Calculated properties

At the PET-OMat-S (machine-learned potential) level, Nb4VN5 (P-6m2) shows a modulus of rigidity (Hill average) of 204.9 GPa, a Hill-averaged Young's modulus of 505.3 GPa, a c11 of 575.1 GPa, a c12 of 172.4 GPa, a c13 of 157.2 GPa and a c33 of 726.5 GPa. At the r²SCAN level, L10 FeNi (P4/mmm) (remark: without LO-TO splitting) shows a top zone-centre optical mode of 306 cm^-1. According to GGA-PBE, Fe3RhCo2 (Pmma) has a cell volume per atom of 12.2 Å3/atom. According to GGA-PBEsol, AlCuAg2 (P3m1) (uniaxially strained by -1.6% along [11-20]) (remark: doubtful) has an average Fermi velocity of 9.288 10⁵ m/s. According to r²SCAN, RbLuAg8Sb4 (C2/m) has a theoretical electronic band gap of 0.00 eV. At the GLLB-SC level, w-BN (P63mc) (uniaxial [1-100] strain of +2.4%, laterally clamped) shows a direction-averaged hole mass mh (harmonic mean) of 0.657 m₀. As measured, unstrained AgCl (Fm-3m) has a volume of 21.33 Å³/atom (diffraction). At the PBE+D3(BJ) level, rock-salt AgCl (Fm-3m) (-3% biaxial strain in the (110) plane) shows a cell volume per atom of 20.8 Å3/atom. According to r²SCAN, CuCdSe2 (R3m) (on the lattice of CuZnSe2) has a DOS near EF (about ±0.2 eV) of 0.477 states/eV per atom and an average Fermi velocity of 4.755 10⁵ m/s.